Computed values

| formula | space group | system | method | remark | top optical phonon [cm⁻¹] | measured |
|---|---|---|---|---|---|---|
| Al5InNP3As2 | Pm, #6 | - | PBEsol | without LO-TO splitting | 528 | - |
| ordered ZrI2.5Cl0.5 | Amm2, #38 | - | rVV10 | without LO-TO splitting | 272 | - |
| CsCuC2 | P4/mmm, #123 | - | SevenNet-0 (machine-learned potential) | without LO-TO splitting | 1908 | CsCuC2 (P42/mmc): highest zone-centre phonon = 1945 cm⁻¹ (powder, Raman) |
| tetragonal barium titanium oxide | P4mm, #99 | - | PBEsol | without LO-TO splitting | 520 | highest zone-centre phonon = 515 cm⁻¹ (single crystal, Raman) |
| α-cristobalite germanium oxide | - | - | PBEsol | without LO-TO splitting | 908 | GeO2 (rutile, P42/mnm): highest zone-centre phonon = 870 cm⁻¹ (single crystal, nonpolarized backscattering Raman) |
| Ta5Mn3 | P4/mmm, #123 | - | MACE-MPA-0 (machine-learned potential) | without LO-TO splitting | 250 | - |
| Cs2Cu2HfSe4 | C222, #21 | - | PET-OMat-S (machine-learned potential) | without LO-TO splitting | 246 | - |
| C52H62Si2 | P-1, #2 | under 3 GPa pressure | r2SCAN+D3(BJ) | without LO-TO splitting | 3277 | - |
| Ni3InSn3 | Cm, #8 | - | MACE-MPA-0 (machine-learned potential) | without LO-TO splitting | 227 | - |
| Li3PtPd8 | R-3m, #166 | - | PET-OMAD-S (machine-learned potential) | without LO-TO splitting | 317 | - |
| Ta3Hf4 | I4/mmm, #139 | - | r2SCAN | without LO-TO splitting | 150 | - |
| Pd4Co4Si3Ge | I4mm | - | PBEsol | without LO-TO splitting | 432 | - |
| LaPtGa5 | P4/mmm, #123 | - | PET-OMat-S (machine-learned potential) | without LO-TO splitting | 197 | - |
| Hf3Ta2VN6 | P3m1, #156 | - | SevenNet-l3i5 (machine-learned potential) | without LO-TO splitting | 772 | - |
| NbRuCoAl | F-43m, #216 | - | PET-OMat-S (machine-learned potential) | without LO-TO splitting | 297 | - |
| Pd2InSn | P4/mmm | - | MACE-MPA-0 (machine-learned potential) | without LO-TO splitting | 152 | - |
| SrPdAl | P-62m, #189 | - | PET-OMat-S (machine-learned potential) | without LO-TO splitting | 259 | - |
| ScAuAg | I4mm, #107 | - | MACE-MPA-0 (machine-learned potential) | without LO-TO splitting | 200 | - |
| C16H6N4O4 | P21 | at 4.5 GPa | r2SCAN+D3(BJ) | without LO-TO splitting | 3351 | - |
| CuAu-ordered In0.5Ga0.5P | P-4m2, #115 | - | PBEsol | without LO-TO splitting | 337 | In0.5Ga0.5P (alloy, F-43m): highest zone-centre phonon = 372 cm⁻¹ (infrared transmission) |
| CsLuZnF6 | P312, #149 | - | PET-MAD-S 1.6+D3(BJ) (machine-learned potential) | without LO-TO splitting | 464 | - |
| CaCdTi4O8 | Amm2 | - | GFN1-xTB (tight binding) | without LO-TO splitting | 642 | - |
| Ta2CoIrSi2 | P-4m2, #115 | - | PBEsol | without LO-TO splitting | 391 | - |
| C7H10O5 | P2_1, #4 | - | rVV10 | without LO-TO splitting | 3177 | - |